DFT results

crystal, space group, case, theory, remark, result, measured
c-BN, -, "under biaxial strain of +2% in the (001) plane, other dimensions fixed", PBE+D4, without LO-TO splitting, highest zone-center phonon frequency 1005 cm-1, "unstrained BN (zinc blende, F-43m): highest zone-centre phonon 1055 cm⁻¹ (UV Raman)"
InN₂Sc, P4/mmm, +0.5% uniaxial strain parallel to [110], DFT-r2SCAN, -, "energy relative to the unstrained cell 0.205 meV/atom; uniaxial stress, positive in tension 1.283 GPa", -